Calculated properties

Q: What does r²SCAN give for Cd₃Pt₄Ga (I4/mmm, #139)?
A: The density of electronic states g(E) within roughly 0.2 eV on either side of the Fermi level is 0.242 states/eV per atom.

Task: estimate the GGA-PBEsol result for EuC₂ (I4/mmm, #139).
Answer: atomic volume 15.5 Å³ per atom
Experimentally, EuC2 (C2/c) has a volume of 18.70 Å³/atom (298 K, diffraction).

Task: estimate the SCAN result for ZrRuAuZn (I4̄m2, #119).
Answer: density of electronic states g(E) within roughly 0.2 eV on either side of the Fermi level 0.357 states/eV per atom and average vF 6.390 10⁵ m/s

Q: What does r²SCAN+SOC give for Pt₆CdAg₃ (Pm, #6) (biaxial ε∥ = +2.25%, (010) plane)?
A: The density of electronic states g(E) within roughly 0.2 eV on either side of the Fermi level is 0.551 states/eV per atom.

Task: estimate the GGA-PBEsol result for Pd6SnPb (Fm-3m).
Answer: density of electronic states g(E) within roughly 0.4 eV on either side of the Fermi level 0.436 states/eV per atom, modulus of rigidity (Hill average) 60.81 GPa, Young's modulus E in the Hill approximation 162.9 GPa, maximum phonon frequency at Γ (simulation cell) 199.9 cm-1, enthalpy of mixing ΔH_mix from the Pm3̄m end members Pd₃Pb and Pd₃Sn 4.449 meV atom⁻¹ and isotropic Poisson ratio (VRH) 0.340

Q: What does MACE-MPA-0 (machine-learned potential) give for Zr3ZnGa3Ge2 (P-62m)?
A: The B0 is 109 GPa.

Task: estimate the HSE06 result for Co₅NiPt₃ (P31m, #157).
Answer: atomic volume 13.5 Å³ per atom

Q: What does GGA-PBEsol give for InAl3Sb4 (I-42m) (-2% biaxial strain in the (100) plane) (remark: without LO-TO splitting)?
A: The highest phonon wavenumber at q = 0 (without LO–TO splitting) is 328 cm-1.

Q: What does MACE-MPA-0 (machine-learned potential) give for GaSbTe₃ (P2₁/m, #11)?
A: The atomic volume is 32.8 Å³ per atom.

Task: estimate the GGA-PBEsol result for ZrNb₅C₆ (P4/mmm, #123).
Answer: formation energy from the elements -0.68 eV per atom

Task: estimate the GAM result for InAg₄Sn (C2/m, #12) (fixed AuAg₄Sn cell).
Answer: density of electronic states g(E) within roughly 0.2 eV on either side of the Fermi level 0.312 states/eV per atom

Task: estimate the PET-OMat-S (machine-learned potential) result for ZnTe.
Answer: average lattice thermal conductivity at 300 K 13.39 W/mK and isotopically pure lattice thermal conductivity κ_pure at 300 K, averaged over x, y and z 13.78 W/mK
In the lab, it shows a thermal conductivity of 18 W/(m K) (300 K, lattice part).